Computed values

DFT-r2SCAN run on K2Mo3O10 (space group C2/c) finished: atomic volume = 16.3 A^3/atom; vs observed: volume 16.02 Å³/atom (diffraction)
DFT-HSE06 run on CuInTe2 (space group I-42d) finished: elastic constant C33 = 64.6 GPa, elastic constant C44 = 29.4 GPa, elastic constant C66 = 29.4 GPa
G0W0@HSE06 run on rock-salt CaSe, geometry from r2SCAN plus rVV10 nonlocal correlation finished: computed band gap = 4.12 eV; vs observed: band gap 3.85 eV (NaCl type, single crystal, 2 K, indirect, X conduction band to Γ valence band)
r²SCAN+D4 run on magnesiochromite (MgCr2O4) finished: cell length a = 8.416 Å; vs observed: a = 8.333 Å (picrochromite, spinel, 299 K, X-ray diffraction)
B3LYP run on Cs (space group Im-3m) finished: cell length a = 6.291 Å; vs observed: a = 6.14 Å (bcc, 298 K)
PET-OMat, harmonic, on a structure that the potential relaxed and DFT didn't run on zinc-blende AlSb finished: zone-centre transverse optical phonon frequency = 304 cm⁻¹; vs observed: zone-centre TO phonon 39.5 meV (single crystal, 300 K, p-type, infrared reflectivity)
DFT-PBE run on γ-Ge3N4 (space group Fd-3m, no. 227) finished: isotropic modulus of rigidity = 158 GPa, isotropic Young's modulus = 379 GPa, isotropic Poisson ratio ν = 0.203, elastic constant C11 = 347 GPa, elastic constant C12 = 145 GPa, elastic constant C13 = 145 GPa; vs observed: shear modulus 141 GPa (γ, spinel, nanoindentation)
DFT-HSE06 run on Gd2CuO4 (space group I4/mmm) finished: cell length a = 3.887 Å, c = 11.860 Å; vs observed: a = 3.892, c = 11.878 Å (295 K, X-ray diffraction)
r²SCANh run on awaruite (FeNi3) finished: atomic volume = 11.0 A^3/atom; vs observed: volume 11.14 Å³/atom (diffraction)
SCAN run on LiCa3OsO6 (space group R-3c, no. 167) finished: computed E_g^dir = 1.49 eV
r²SCAN0 run on monoclinic Ga2O3 finished: isotropic modulus of rigidity = 86.6 GPa, isotropic Young's modulus = 227 GPa, isotropic Poisson ratio ν = 0.310, elastic constant C11 = 268 GPa, elastic constant C12 = 136 GPa, elastic constant C13 = 150 GPa; vs observed: shear modulus 88 GPa (β, 298 K, Voigt average of measured single-crystal stiffnesses), Young's modulus 228 GPa (β, Voigt average from measured single-crystal stiffnesses), Poisson's ratio 0.295 (β, Voigt average from measured single-crystal stiffnesses)
DFT-PBEsol run on Tl2TeI6 (space group P21/c, no. 14) finished: formation energy = -0.35 eV/atom
vdW-DF2 run on hexagonal Sc3In finished: cell length a = 6.486 Å, c = 5.293 Å; vs observed: a = 6.421 Å (Ni3Sn type)
HSE06+D3 run on LiBaF3 (space group Pm-3m, no. 221) (remark: of the electrons alone, at long wavelengths) finished: index of refraction = 1.57, Δn = 0.000; vs observed: refractive index 1.5 (at 589 nm)
HSE06+D3 run on BaB6 (space group Pm-3m) finished: formation energy = -0.52 eV/atom; vs observed: formation enthalpy -79.6 kcal/mol (298 K)
r²SCANh run on rock-salt CrN finished: formation energy = -0.93 eV/atom; vs observed: formation enthalpy -117.2 kJ/mol (298 K)
PBE0 run on Lu (space group P63/mmc, no. 194) finished: μ_spin(Lu) = 0.37 μ_B
rev-vdW-DF2 run on LiEuPSe4 (space group Ama2, no. 40) (remark: in its own antiferromagnetic order) finished: net magnetic moment μ = 0.00 Bohr magnetons per atom
G0W0@PBE run on GaF3 (space group R-3c), on the r2SCAN structure finished: computed band gap = 9.63 eV; vs observed: band gap 9.8 eV
B3LYP run on YTe3 (space group Cmcm) (remark: it relaxed far from the starting structure) finished: cell length a = 4.420 Å, b = 33.730 Å, c = 4.389 Å
DFT-HSE06 run on Ir2S3 (space group Pbcn, no. 60) finished: cell length a = 8.447 Å, b = 5.998 Å, c = 6.140 Å
revPBE run on wurtzite ZnS (space group P63mc) finished: static relative permittivity = 9.4; vs observed: ZnS (β, F-43m): static permittivity 8.3
r²SCAN+rVV10 run on rock-salt NbC (space group Fm-3m) finished: atomic volume = 11.2 A^3/atom; vs observed: volume 11.16 Å³/atom (diffraction)
HSEsol run on BaV6O11 (space group P63/mmc) finished: formation energy = -2.84 eV/atom
r²SCAN0 run on Lu5Ge3 (space group P63/mcm, no. 193) finished: formation energy = -0.90 eV/atom; vs observed: formation enthalpy -0.9649 eV/atom (298.15 K)
evGW0 run on monoclinic GaTe (space group C2/m, no. 12), geometry from r2SCAN plus rVV10 nonlocal correlation finished: computed E_g^dir = 2.05 eV; vs observed: band gap 1.66 eV (298 K)
HSEsol run on Th2S3 (space group Pnma, no. 62) finished: formation energy = -2.22 eV/atom; vs observed: formation enthalpy -258.6 kcal/mol (298 K, solution calorimetry)
DFT-PBE run on Ni2P (space group P-62m, no. 189) finished: formation energy = -0.48 eV/atom; vs observed: formation enthalpy -44 kcal/mol, or -0.636 eV/atom (298 K)
MACE-MPA-0 (a learned potential that was trained on PBE), at its own relaxed structure and not DFT's run on UN (space group Fm-3m) finished: formation energy = -1.30 eV/atom; vs observed: formation enthalpy -290.4 kJ/mol (298.15 K, fluorine bomb calorimetry)
r²SCANh run on titanite-type CaSi2O5 (space group C2/c) finished: atomic volume = 10.0 A^3/atom; vs observed: volume 10.00 Å³/atom (diffraction)
HSEsol run on fluorite CeO2 finished: electronic part of the relative permittivity (ε_el) = 5.71; vs observed: electronic permittivity 5.31 (fluorite)
DFT-PBEsol run on beta-SeCl4 finished: formation energy = -0.44 eV/atom; vs observed: formation enthalpy -188.3 kJ/mol (298 K)